First-principles data

Compound  Space group  Case  Theory  Result  experimental value
3R-BN  -  wavelength: 532  crystal optics for second-harmonic generation (r2SCAN's bands, shifted to HSE06's gap)  walk-off angle ρ for the best phase-matched direction at 532 nm 20.3 °; birefringence at a wavelength of 532 nm 0.503; shortest phase-matching SHG output wavelength 228 nm  BN (hexagonal layered (hBN), P63/mmc): size of the birefringence 0.9 (single crystal, at 250 nm, optically negative, imaging spectroscopic ellipsometry)
Ca2YS3 (calcium yttrium sulfide)  No. 164  -  r²SCAN  formation energy per atom -2.38 eV atom⁻¹  -
NaSnN  P63mc  -  DD-r2SCANH with spin-orbit coupling  theoretical band-gap energy 2.15 eV  -
Sr3Zn3Sb4 (strontium zinc antimonide)  No. 220  -  r2SCAN+rVV10  lowest optical phonon frequency ω_opt(Γ) 53 cm-1; max. Gamma-point phonon frequency (incl. LO/TO splitting) 180 cm-1  -
monoclinic Cu2GeS3  -  -  r2SCAN+rVV10  cell volume per atom 18.1 Å3/atom  -
rock-salt LaSe  Fm-3m  -  PBEsol  electron–phonon coupling constant times mean square phonon energy 70 meV²; logarithmic average phonon frequency ω_log 12.2 meV  -
C3Ca2SSr  No. 4  -  BEEF-vdW  volumetric mass density 3.00 g/cm³  -
Li2AlSi3  P-4m2  -  r2SCAN, for the best-conducting or the mean polarisation  ħω_p of the lowest plasmon (most conductive polarisation or polarisation average) 15.69 eV  -